## NaCl
PBEsol results
mh* (harmonic average over directions): 1.241 mₑ

## orthorhombic SnSi2Ge3 [#44]
PBEsol results
remark: doubtful: the gap is so narrow that the bands may be inverted
mh* (harmonic average over directions): 0.083 mₑ

## CdHgZn3S5 [R3m], -2.25% biaxial strain in the (11-20) plane, other dimensions held
LDA results
mh* (harmonic average over directions): 0.384 mₑ
E_strained − E_unstrained: 12.20 meV atom⁻¹
mean in-plane normal stress in the tension-positive convention: -4.344 GPa

## 2H-WS2 [#194]
rVV10 results
remark: doubtful
mh* (harmonic average over directions): 0.686 mₑ
observed: WS2 (single layer, P63/mmc): hole mass 0.39 m_e (monolayer, film, 300 K, parabolic fit of ARPES bands)

## Mg2Ga2O5 [P21/m]
r²SCAN results
remark: doubtful
mh* (harmonic average over directions): 2.857 mₑ

## Cd2Zn2S3Se [P3m1]
PBE results
mh* (harmonic average over directions): 0.406 mₑ

## monoclinic ordered Ga0.625Al0.375N [#8], (001) plane strained biaxially by +2.4%
RPBE results
mh* (harmonic average over directions): 0.491 mₑ

## tetragonal ordered Ga0.8Al0.2N [#119]
MS2 results
mh* (harmonic average over directions): 0.398 mₑ

## monoclinic ZrHfGe2O8 [#12]
r²SCAN results
mh* (harmonic average over directions): 1.720 mₑ

## Ga5InTe6, freestanding sheet, strained -2.4% along both in-plane axes
LDA results
mh* (harmonic average over directions): 0.363 mₑ

## orthorhombic TaBiPb2O6 [#25], under 1.5 GPa pressure
PBE results
remark: doubtful
mh* (harmonic average over directions): 1.399 mₑ

## rhombohedral ZnCaO2 [#166]
LAK results
mh* (harmonic average over directions): 0.929 mₑ
relative total energy (I41/amd phase taken as zero): 23.20 meV atom⁻¹

## AlN, +1.6% strain along the [0001] axis, no transverse cell relaxation
revPBE results
mh* (harmonic average over directions): 0.743 mₑ

## SiO2 [P6222], +0.75% biaxial strain in the (10-10) plane
PBEsol results
remark: doubtful
mh* (harmonic average over directions): 2.293 mₑ

## 1:2 ordered perovskite Nb2MgBa3O9
WC results
mh* (harmonic average over directions): 1.216 mₑ

## trigonal Mg3CdS3Te [#156], (0001) plane strained biaxially by +1%
GLLB-SC results
mh* (harmonic average over directions): 0.539 mₑ

## trigonal ordered Ge0.5Si0.5O2 [#164]
SCAN results
mh* (harmonic average over directions): 1.940 mₑ

## ilmenite-type TiMgO3
r²SCAN results
remark: doubtful
mh* (harmonic average over directions): 2.244 mₑ

## fluorite-type MgF2 [#225]
GLLB-SC results
mh* (harmonic average over directions): 2.300 mₑ

## hexagonal InGaO3 [P63/mmc]
PBEsol results
mh* (harmonic average over directions): 1.561 mₑ

## HfZr3O8 [Pmm2], +3% biaxial strain in the (001) plane, other dimensions held
PBE results
remark: doubtful
mh* (harmonic average over directions): 1.427 mₑ

## BGaAlP3 [Imm2]
PBE results
mh* (harmonic average over directions): 0.285 mₑ

## monoclinic ZnSnSi2O6 [#15], +2.25% (100) biaxial strain, out-of-plane dimension fixed
r²SCAN results
remark: doubtful
mh* (harmonic average over directions): 5.694 mₑ

## monoclinic ordered W0.25Mo0.75O3 [#6]
r2SCAN+SOC results
mh* (harmonic average over directions): 1.749 mₑ